Calculated properties

CsMo3Ni2O12Tl in #198 | r2SCAN+U | calculated band-gap energy 4.01 eV
CdSnAsP in I212121, (013) surface | r2SCAN+rVV10 | surface energy 0.76 J/m^2
Hf2As3 in P4/nmm | r2SCAN+rVV10 | volume 19.5 A^3/atom
X1-Lu2O5Si | r2SCAN | modulus of rigidity (G) 57 GPa | Young modulus 148 GPa [observed: Lu2O5Si (C2/c): shear modulus = 71 GPa (polycrystal, 295 K, impulse excitation), Young's modulus = 176 GPa (polycrystal, 295 K, impulse excitation)]
ZnBe3Te4 in P-43m | r2SCAN, from the elastic constants | longitudinal elastic wave velocity of the polycrystalline aggregate 4.51 km/s | vt (polycrystal) 2.65 km/s | elastic Debye temperature 301 K
cesium strontium hydride CsSrH3 in #221 | a fit to the RPA's screening (on r2SCAN's bands) | range-separation parameter μ 1.16 Å⁻¹
ordered In0.8Ga0.2N(310) surface in #36 | r2SCAN+rVV10 | surface energy 1.77 J/m^2
SmOBr in P4/nmm | r2SCAN+rVV10 (remark: 4f levels left out) | calculated band-gap energy 4.86 eV
ordered LiAg2AsTe0.5S3.5 in #6 | r2SCAN | total magnetic moment per atom 0.00 μB per atom
Ir6Sn5Bi intermetallic in #189 | r2SCAN | volume 19.7 A^3/atom
rubidium lead titanium oxide Rb4PbTiO6 in #12, temperature: 300 | Boltzmann equation in PET-MAD, on a structure that the potential relaxed and DFT didn't | mode-averaged relative phonon linewidth ⟨Γ/ω⟩ (MLFF + BTE, 300 K) 8.17 %
layered perovskite MoO4Sr2 in #139 | r2SCAN | volume 14.2 A^3/atom
F6HN in #160 | r2SCAN+rVV10 | density 2.59 g/cm3 | formation energy with respect to competing phases 21 meV atom⁻¹ | cohesive energy per atom 2.29 eV atom⁻¹
yttrium tantalum oxide Y6TaO12 in #148, (21-34) face | r2SCAN | electron work function 5.35 eV
niobium tin arsenide Nb6SnAs in #200 | r2SCAN+rVV10 | total magnetic moment per atom 0.00 μB per atom
TlBaMg3V3O12 in C2/c | r2SCAN | E_form -2.71 eV atom⁻¹